DFT results

Crystal	Space group	observed	Theory	Computed smallest direct gap [eV]
PdPtSeBr<sub>2</sub>	Cm	-	HSE06	1.87
La<sub>2</sub>Be<sub>2</sub>O<sub>5</sub>	C2/c	-	HSE06	5.70
ZrGe<sub>2</sub>O<sub>6</sub>	R3	-	r2SCAN	4.57
Ba2NbSbO6	R3	-	HSE06	3.69
SbSeI	C2/m	-	HSE06	1.71
CsGaH4	R3m	-	HSE06	5.98
LuHfO3F	P-1	-	HSE06	6.48
Bi<sub>2</sub>IBr	C2/m	BiBr0.5I0.5 (alloy, C2/m): band gap = 0.1 eV (77 K, laser ARPES on cleaved)	HSE06	1.07
Tl<sub>2</sub>HgSnSe<sub>4</sub>	I-42m	band gap = 1.26 eV	HSE06	1.13
RbSbCl<sub>2</sub>F<sub>4</sub>	C2/m	-	HSE06	5.20
LiBiS<sub>2</sub>	P4/nmm	-	HSE06	1.16
BaZrTe<sub>3</sub>	Pnma	-	r2SCAN	0.42